chalcopyrite AgAlSe2 by evGW@r2SCAN -> theoretical band gap 2.65 eV [expt.: band gap = 2.55 eV]
KAu2P [I-42d], -0.75% biaxial strain in the (001) plane by DFT (PBEsol) -> theoretical band gap 0.56 eV
CdSnSSe [Pmm2, orthorhombic], under an applied pressure of 2 GPa by OFR2 -> theoretical band gap 0.00 eV
LiIrS2 [P-3m1, trigonal] by HISS -> theoretical band gap 2.75 eV